Simulation summary

CsScGeBr6 (P312, No. 149), pressurized to 1 GPa by DSH → theoretical E_g^dir 5.238 eV
hexagonal GaTe by LDA (VWN) → theoretical E_g^dir 0.415 eV; vs observed: GaTe (P63/mmc): smallest direct gap 1.45 eV (film, optical transmission)
Li2MgSiSe3S (P1) by HSE06 hybrid DFT → theoretical E_g^dir 4.057 eV
CdZn2S3 (Cc, No. 9), pressurized to 4 GPa by HSE06 hybrid DFT → theoretical E_g^dir 2.967 eV
SnB2ZrS3O3 (P1, No. 1), in the unit cell of PbB2ZrS3O3 by r2SCAN meta-GGA → theoretical E_g^dir 2.372 eV
CdBe3SeTe3 (Amm2, No. 38) by PBEsol+D3(BJ) → theoretical E_g^dir 1.791 eV
MnSiO3 (R-3, No. 148), in the unit cell of MnGeO3 by HSE06 hybrid DFT → theoretical E_g^dir 4.724 eV, largest on-site spin moment 4.399 μ_B
LiTiRhPb (F-43m, No. 216), in the unit cell of LiZrRhPb by DFT (PBEsol) → theoretical E_g^dir 1.272 eV
MgPb2ZnTe4 (R3m, No. 160) by HSE06 hybrid DFT → theoretical E_g^dir 1.591 eV, harmonic mean of the directional hole effective masses 0.576 m_e
Sr3V2O8 (R-3m), -1.2% biaxial strain in the (0001) plane by HSE06 hybrid DFT → theoretical E_g^dir 5.472 eV; vs observed: unstrained Sr3V2O8 (R-3m): band gap 3.75 eV (powder, UV-vis diffuse reflectance)
BaCdF4 (Cmcm, No. 63), in the unit cell of BaMgF4 by HSE06 hybrid DFT → theoretical E_g^dir 6.037 eV
NaTaF6 (Fm-3m, No. 225) by B3PW91 → theoretical E_g^dir 8.759 eV